NbTaSi2C4 (space group P3m1, trigonal), under uniaxial strain of -2.4% in the [11-20] direction | LDA | average DOS within approximately ±0.2 eV of the Fermi level 0.412 states/eV per atom | strain energy Es 7.441 meV per atom | tension-positive uniaxial stress -8.230 GPa
ZrV2 (space group I4/mmm, tetragonal) | SCAN+rVV10 | average DOS within approximately ±0.2 eV of the Fermi level 1.220 states/eV per atom | avg. Fermi velocity vF 2.795 10⁵ m/s
Pt2Al3 (space group R-3m, rhombohedral) | PBEsol (remark: doubtful) | average DOS within approximately ±0.2 eV of the Fermi level 0.325 states/eV per atom
Na2Cu2ZrTe4 (space group C2/m) | PBEsol | average DOS within approximately ±0.2 eV of the Fermi level 0.150 states/eV per atom
YScAu2Ge2 (space group P3m1, trigonal), under biaxial strain of +0.8% in the (0001) plane | HSE06 (remark: doubtful: the average over energy may be far from the value at the Fermi level itself, and can even change the other way) | average DOS within approximately ±0.2 eV of the Fermi level 0.182 states/eV per atom
BaPd2Ga (space group R-3m, rhombohedral) | r2SCAN+rVV10 | average DOS within approximately ±0.2 eV of the Fermi level 0.453 states/eV per atom | avg. Fermi velocity vF 5.380 10⁵ m/s
Sr2PtZnN (space group P4/mmm, tetragonal), in the Sr2NiZnN lattice | HSE06 (remark: doubtful) | average DOS within approximately ±0.2 eV of the Fermi level 0.505 states/eV per atom
Ag3BiS4 (space group C2/m, monoclinic), in the Ag3BiSe4 lattice | LAK | average DOS within approximately ±0.2 eV of the Fermi level 0.363 states/eV per atom
InAl (space group P-1, triclinic), in the InSn lattice | WC | average DOS within approximately ±0.2 eV of the Fermi level 0.486 states/eV per atom | avg. Fermi velocity vF 12.92 10⁵ m/s | directionally averaged bare plasma frequency 9.848 eV | (ρλ)_avg over directions 7.525 10⁻¹⁶ Ω m²
W3MoC4 (space group Cmm2, orthorhombic) | HSE06 | average DOS within approximately ±0.2 eV of the Fermi level 0.115 states/eV per atom
Hf2PdIn (space group P4/mmm, tetragonal), in the Hf2CuIn lattice | r²SCAN | average DOS within approximately ±0.2 eV of the Fermi level 0.752 states/eV per atom | avg. Fermi velocity vF 4.014 10⁵ m/s | directionally averaged bare plasma frequency 4.705 eV | Drude ħω_p (ab-plane component) 4.612 eV | bare c-axis plasma frequency ωp,c 4.885 eV | (ρλ)_avg over directions 11.42 10⁻¹⁶ Ω m²
NbRuCo2 (space group P4/mmm) | HSE06 | average DOS within approximately ±0.2 eV of the Fermi level 0.549 states/eV per atom | avg. Fermi velocity vF 5.044 10⁵ m/s | isotropic shear modulus μ (Hill approximation) 151.7 GPa | VRH-averaged elastic modulus E 384.8 GPa | C11 421.8 GPa | C12 241.6 GPa
Ti3Se4Te2 (space group P3m1, trigonal) | optB88-vdW | average DOS within approximately ±0.2 eV of the Fermi level 0.420 states/eV per atom
Nb3W4Mo (space group P4/mmm, tetragonal) | LDA | average DOS within approximately ±0.2 eV of the Fermi level 0.493 states/eV per atom
SrBi2S6 (space group P-31m, trigonal), under uniaxial strain of +1% in the [1-100] direction | optB86b-vdW | average DOS within approximately ±0.2 eV of the Fermi level 0.372 states/eV per atom
cubic calcium ferrate(IV), in the SrFeO3 lattice | r²SCAN | average DOS within approximately ±0.2 eV of the Fermi level 0.160 states/eV per atom | spin polarization near the Fermi level 17.90 % | maximum atom-resolved spin moment 3.314 μB [experiment: CaFeO3 (Pnma): ordered moment = 3.5 μB (for Fe, the larger of two Fe moments, in a spiral model, at 15 K, by neutron diffraction, on a powder)]
RuPd (space group P-3m1, trigonal) | PBEsol | average DOS within approximately ±0.2 eV of the Fermi level 1.159 states/eV per atom | avg. Fermi velocity vF 3.722 10⁵ m/s | directionally averaged bare plasma frequency 6.563 eV | Drude ħω_p (ab-plane component) 6.943 eV | bare c-axis plasma frequency ωp,c 5.728 eV | (ρλ)_avg over directions 5.925 10⁻¹⁶ Ω m²
HfPdGeSi (space group Pmn21, orthorhombic) | vdW-DF-C09 | average DOS within approximately ±0.2 eV of the Fermi level 0.382 states/eV per atom
TiAl5 (space group Cm, monoclinic) | r2SCAN+D3(BJ)+SOC | average DOS within approximately ±0.2 eV of the Fermi level 0.471 states/eV per atom
Ti2GaN (space group R-3m, rhombohedral), [1-100], [0001] shear strain component = +0.75% | AM05 | average DOS within approximately ±0.2 eV of the Fermi level 0.418 states/eV per atom | avg. Fermi velocity vF 3.359 10⁵ m/s | strain energy Es 0.227 meV per atom | shear stress component 0.773 GPa
Ca2Ir3Si (space group R-3m, rhombohedral) | vdW-DF2 | average DOS within approximately ±0.2 eV of the Fermi level 0.621 states/eV per atom
Mg4IrCuSn2 (space group P-6m2) | PBEsol | average DOS within approximately ±0.2 eV of the Fermi level 0.284 states/eV per atom
Ta2WCN2 (space group Amm2, orthorhombic) | LDA | average DOS within approximately ±0.2 eV of the Fermi level 0.102 states/eV per atom
ScHf2N (space group Cmmm), on the lattice of ScTi2N | r2SCAN+SOC | average DOS within approximately ±0.2 eV of the Fermi level 0.665 states/eV per atom | avg. Fermi velocity vF 3.931 10⁵ m/s